Computed values

V5Pd in C2/m, -1.5% biaxial strain in the (001) plane by HSE06 => density of states within about 0.2 eV of the Fermi level 0.533 states/eV per atom, energy relative to the unstrained cell 5.908 meV/atom, mean in-plane stress, positive in tension -5.153 GPa
δ-NNb, lattice fixed to that of HfN by LAK (remark: doubtful) => density of states within about 0.2 eV of the Fermi level 0.501 states/eV per atom
Pt2Zn in P63/mmc by r2SCAN => density of states within about 0.2 eV of the Fermi level 0.687 states/eV per atom
NiSi2 in Fm-3m, +1.5% biaxial strain in the (001) plane, other dimensions held by WC => density of states within about 0.2 eV of the Fermi level 0.305 states/eV per atom, mean Fermi velocity 6.921 10⁵ m/s, energy relative to the unstrained cell 6.228 meV/atom, mean in-plane stress, positive in tension 4.691 GPa
Al₃Ta₂ in #63, under 15 GPa by optB88-vdW => density of states within about 0.2 eV of the Fermi level 0.535 states/eV per atom
rocksalt HfN by HSE06 => density of states within about 0.2 eV of the Fermi level 0.262 states/eV per atom, mean Fermi velocity 12.65 10⁵ m/s, shear modulus (Hill average) 172.2 GPa, Young's modulus (Hill average) 430.5 GPa, Poisson's ratio (Hill average) 0.250, longitudinal speed of sound in a polycrystal 6.111 km/s; vs measured: shear modulus = 141 GPa (isotropic average), Young's modulus = 530 GPa (fcc), Poisson's ratio = 0.28 (sound velocity)
Ga₄IrRu₃ in #166 by r2SCAN => density of states within about 0.2 eV of the Fermi level 0.647 states/eV per atom
Co₄Ga₃Ge in #166 by MVS => density of states within about 0.2 eV of the Fermi level 0.405 states/eV per atom, spin polarisation near the Fermi level 26.05 %, largest spin moment on one atom 0.732 μB
RhSnU in #189 by PBEsol => density of states within about 0.2 eV of the Fermi level 1.882 states/eV per atom, spin polarisation near the Fermi level 87.72 %, largest spin moment on one atom 1.894 μB; vs measured: ordered moment = 2.1 μB (for U, neutron scattering)
AsFeMn₂ in #216, +1% [111] uniaxial strain, lateral dimensions fixed by PBEsol => density of states within about 0.2 eV of the Fermi level 0.781 states/eV per atom, mean Fermi velocity 1.662 10⁵ m/s, spin polarisation near the Fermi level 96.81 %, largest spin moment on one atom 2.644 μB, energy relative to the unstrained cell 1.296 meV/atom, uniaxial stress, positive in tension 3.806 GPa
Cl₆CuIr in #12 by LDA => density of states within about 0.2 eV of the Fermi level 1.065 states/eV per atom
CoSi₂V₅ in #115, [110] axis strained uniaxially by +1.2% by PBEsol => density of states within about 0.2 eV of the Fermi level 0.766 states/eV per atom, energy relative to the unstrained cell 1.655 meV/atom, uniaxial stress, positive in tension 3.747 GPa
NiRu₃ in #123 by MS-B86bl => density of states within about 0.2 eV of the Fermi level 1.297 states/eV per atom, mean Fermi velocity 3.951 10⁵ m/s
K2RuCl6 in P-3m1 by LDA => density of states within about 0.2 eV of the Fermi level 0.571 states/eV per atom, spin polarisation near the Fermi level -97.69 %, largest spin moment on one atom 1.187 μB
GaSe in Fm-3m by LDA => density of states within about 0.2 eV of the Fermi level 0.389 states/eV per atom, mean Fermi velocity 10.45 10⁵ m/s
AgAlCuNi in #47, ε_biax = +1% in the (001) plane by PBEsol => density of states within about 0.2 eV of the Fermi level 0.429 states/eV per atom, mean Fermi velocity 5.841 10⁵ m/s, energy relative to the unstrained cell 1.597 meV/atom, mean in-plane stress, positive in tension 1.996 GPa